Experiment gives AgI (P63mc) a band gap of 2.8 eV (wurtzite, 300 K). According to revTPSS, β-AgI (P63mc) has a theoretical E_gap of 1.57 eV. When unstrained Ta2C (P-3m1) is measured, the band gap is 0 eV (a metal, no gap). According to PBEsol, α-Ta2C (P-3m1) (-3.6% biaxial strain in the (0001) plane, other dimensions held) has a theoretical E_gap of 0.00 eV. At the HSE06 level, pyrite FeS2 (Pa-3, cubic) shows a theoretical E_gap of 1.85 eV. In the lab, SnO2 (P42/mnm) at ambient pressure shows a band gap of 3.6 eV (300 K, optical). At the HSE06 level, rutile SnO2 (P42/mnm, tetragonal) (at a pressure of 6 GPa) shows a theoretical E_gap of 2.98 eV. At the HSE06 level, NiAs-type VP shows a theoretical E_gap of 0.00 eV. At the PBEsol level, NbRuSb half-Heusler shows a theoretical E_gap of 0.32 eV. In the lab, C (diamond) shows a band gap of 5.5 eV (indirect, CVD diamond, EELS). According to rev-vdW-DF2, C (R-3m, rhombohedral) has a theoretical E_gap of 0.00 eV. According to SCAN, Ga3NP2 (P3m1, trigonal) has a theoretical E_gap of 0.00 eV. Measurements on unstrained Mo3Ga (Pm-3n) find a band gap of 0 eV (a metal, no gap). According to PBE, A15 Mo3Ga (Pm-3n, cubic) (cell parameters taken from Mo3Al) has a theoretical E_gap of 0.00 eV. At the PBE level, LaOF (R-3m, rhombohedral) (cell parameters taken from YOF) shows a theoretical E_gap of 4.43 eV. Experiment gives Au2Pb (Fd-3m) a band gap of 0 eV (a metal, no gap). According to r²SCAN, Au2Pb (Fd-3m) has a theoretical E_gap of 0.00 eV. According to PBE, CaCd2As2 (P-3m1, trigonal) (cell parameters taken from CaZn2As2) has a theoretical E_gap of 0.53 eV. At the GW (G₀W₀@PBE) level, Li4BrCl3 (Pm-3m) shows a theoretical E_gap of 8.51 eV. At the PBEsol level, GaBAsSb (R3m, rhombohedral) shows a theoretical E_gap of 0.58 eV. Experimentally, Li3Sb (Fm-3m) has a band gap of 1.25 eV (β). According to HSE06@PBE, cubic Li3Sb has a theoretical E_gap of 1.22 eV. In the lab, LaAlO3 (perovskite, R-3c) shows a band gap of 5.6 eV. According to GW (G₀W₀@PBE), LaAlO3 (P-6m2) has a theoretical E_gap of 3.24 eV. When CaO (Fm-3m) is measured, the band gap is 7.0 eV. At the HSE06 level, CaO shows a theoretical E_gap of 5.32 eV. Experiment gives AlAs (F-43m) a band gap of 2.2 eV (zinc blende, 300 K). According to GW (G₀W₀@PBE), AlAs has a theoretical E_gap of 2.03 eV. Experiment gives unstrained ZnS (2H, P63mc) a band gap of 3.91 eV (2 K, gap at Gamma). At the PBE level, wurtzite ZnS (P63mc, hexagonal) (ε_biax = +1.5% in the (0001) plane) shows a theoretical E_gap of 2.00 eV. When LaS (Fm-3m) at ambient pressure is measured, the band gap is 0 eV (a metal, no gap). According to PBE+D3, NaCl-type LaS (at a pressure of 1.5 GPa) has a theoretical E_gap of 0.00 eV. At the PBEsol level, MoCoAgCu (I-4m2) (on the lattice of MoCoNiCu) shows a theoretical E_gap of 0.00 eV. As measured, unstrained Ga2PAs (alloy, F-43m) has a band gap of 2.0 eV (300 K). According to B3LYP, Ga2PAs (P-4m2, tetragonal) (cell parameters taken from In2PAs) has a theoretical E_gap of 0.47 eV. At the PBEsol level, BaMg2SbAs (C2/m, monoclinic) shows a theoretical E_gap of 0.80 eV. When unstrained MgO (magnesia, Fm-3m) is measured, the band gap is 7.8 eV. According to HSE06@PBE, MgO (+2.4% biaxial strain in (001), no Poisson relaxation) has a theoretical E_gap of 5.95 eV.